Q: What does rigid-ion Morse (force field) give for Ba2SrTi3O9 in Pmm2 (+1.5% shear strain between [100] and [001]) (remark: doubtful)?
A: The E_strained − E_unstrained is 1.145 meV/atom and the tangential stress is 1.948 GPa.

Q: What does GGA-PBEsol give for tetragonal ordered Hf0.5Zr0.5GeO4 in #119 ((001) biaxial strain, ε = -1.5%)?
A: The atomic volume is 11.4 Å^3/atom.

Q: What does GGA-PBEsol give for GeSi7 in Amm2 (at 6 GPa)?
A: The lattice parameter along the a axis is 3.789 angstrom, the b-axis lattice constant is 7.575 angstrom, the c lattice constant is 10.70 angstrom, the ρ_calc is 2.911 g/cc, the mean nearest-neighbor separation is 2.312 angstrom and the shortest Si nearest-neighbour distance is 2.304 angstrom.

When NbIr3 (Pm-3m) at ambient pressure is measured, the volume is 14.75 Å³/atom (diffraction).
Task: estimate the optB88-vdW result for L12 NbIr3 (under 7.5 GPa).
Answer: atomic volume 14.8 Å^3/atom

Task: estimate the optB88-vdW result for ScBiSe2Te in R3m.
Answer: formation energy from the elements -0.98 eV/atom

Q: What does GGA-PBE give for hexagonal ordered W0.25Mo0.75N in #187?
A: The density of electronic states g(E) within roughly 0.4 eV on either side of the Fermi level is 0.397 states/eV per atom.

Q: What does GGA-PBE give for tetragonal ZrGeO4 (zirconium germanate) in #115 (remark: doubtful)?
A: The formation energy from the elements is -2.28 eV/atom.

Task: estimate the SevenNet-0 (machine-learned potential) result for Sr2HfTiO6 in Amm2 (+1% biaxial strain in the (001) plane).
Answer: E_strained − E_unstrained 2.446 meV/atom and mean biaxial stress (tension positive) 2.871 GPa